Within PBE0, Pd2TiIn (Fm-3m) is found to have a spin moment of Ti of 0.91 μB.
monoclinic BaSm2Ti4O12 (Pm) was studied in PBE0 (remark: 4f levels left out), where its calculated least direct gap equals 4.61 eV.
When BaO (Fm-3m) is measured, the C44 is 35.5 GPa (single crystal, 293 K, ultrasonic). rock-salt BaO (Fm-3m) was studied in r2SCAN, where its elastic constant C33 equals 132 GPa, its elastic constant C44 equals 34.5 GPa and its elastic constant C66 equals 34.5 GPa.
Measurements on Na2ZnGe2S6 (Cc) find a volume of 22.68 Å³/atom (293 K, diffraction). Na2ZnGe2S6 (Cc) was studied in B3LYP (remark: it relaxed far from the starting structure), where its volume equals 25 Å³/atom.
Experiment gives Ga4SnS7 (Pc) a band gap of 3.1 eV (monoclinic). monoclinic Ga4SnS7 (Pc) (at the r2SCAN geometry) was studied in HSE06, where its calculated band gap equals 3.2 eV.
Within vdW-DF-cx, Hg7InS6Cl5 (P-1) is found to have an energy of formation of -0.5 eV/atom.
garnet-type Co3Al2Si3O12 was studied in LDA, where its isotropic shear modulus equals 92.3 GPa, its isotropic Young's modulus equals 239 GPa, its isotropic Poisson's ratio equals 0.297, its elastic constant C11 equals 324 GPa, its elastic constant C12 equals 134 GPa and its elastic constant C13 equals 134 GPa.
In the lab, Sb2O5 (C2/c) shows a volume of 11.37 Å³/atom (diffraction). Within BLYP, monoclinic Sb2O5 (C2/c) is found to have a volume of 13 Å³/atom.
As measured, LuN (Fm-3m) has a smallest direct gap of 1.55 eV (optical absorption edge). cubic LuN (Fm-3m) (at the r2SCAN geometry) was studied in mBJ, where its calculated least direct gap equals 1.69 eV.
Experiment gives FeSO4·H2O (C2/c) a bulk modulus of 45.2 GPa (high-pressure XRD). Within vdW-DF2, szomolnokite (FeSO4·H2O) (C2/c) is found to have a bulk modulus of 48 GPa.
Measurements on TiC (Fm-3m) find a bulk modulus of 242 GPa (cubic, polycrystal, 293 K). rock-salt TiC (Fm-3m) was studied in vdW-DF3-opt2, where its bulk modulus equals 261 GPa.
In the lab, Pd2HfIn (Fm-3m) shows a = 6.53 Å (L2_1 Heusler, polycrystal, powder XRD). Within AM05, L21 Pd2HfIn is found to have a lattice constant a of 6.495 Å.
omega-WB2 was studied in BEEF-vdW, where its energy of formation equals -0.3 eV/atom.
In the lab, Cs2AgBiBr6 (Fm-3m) shows a highest zone-centre phonon of 177 cm⁻¹ (by Raman spectroscopy, on a single crystal). Within BLYP, elpasolite Cs2AgBiBr6 (remark: without LO-TO splitting) is found to have a top optical phonon of 149 cm-1.
Experiment gives PbTe (Fm-3m) a formation enthalpy of -73.2 kJ/mol (B1, 298 K). Within r²SCAN+rVV10, corrected for spin-orbit coupling, rock-salt PbTe is found to have an energy of formation of -0.4 eV/atom.
Within MS2, B2 FeAl (remark: in its own antiferromagnetic order) is found to have a net moment of 0.0 μB/atom.
In experiments on TlBr (Pm-3m), the zone-centre TO phonon is 43 cm⁻¹ (infrared reflectivity oscillator fit). Within PET-MAD, harmonic, on a structure that the potential relaxed and DFT didn't, B2 TlBr is found to have a TO phonon at Γ of 31.3 cm⁻¹.
Within revPBE, spinel MnFe2O4 is found to have an isotropic shear modulus of 51.2 GPa, an isotropic Young's modulus of 137 GPa, an isotropic Poisson's ratio of 0.339, an elastic constant C11 of 187 GPa, an elastic constant C12 of 119 GPa and an elastic constant C13 of 119 GPa.
Heusler Ru2HfSn (Fm-3m) was studied in HSE06, where its lattice constant a equals 6.374 Å.
CsSc(SeO3)2 (Pnma) was studied in PBE0, where its energy of formation equals -1.8 eV/atom.
Measurements on FeS2 (Pa-3) find an electronic permittivity of 21.32 (infrared reflectivity oscillator fit). pyrite FeS2 was studied in revPBE+D3, where its electronic permittivity equals 19.4.
rock-salt HfC was studied in vdW-DF3-opt2, where its volume equals 12 Å³/atom.
Within PBEsol, Ba2GdNbO6 (I4/m) (remark: of the electrons alone, at long wavelengths) is found to have a refractive index of 2.25 and a birefringence of 0.0264.
Experimentally, K2Si2O5 (Cc) has a formation enthalpy of -2508.7 kJ/mol (monoclinic, 298 K). monoclinic K2Si2O5 (Cc) was studied in optB86b-vdW, where its energy of formation equals -2.6 eV/atom.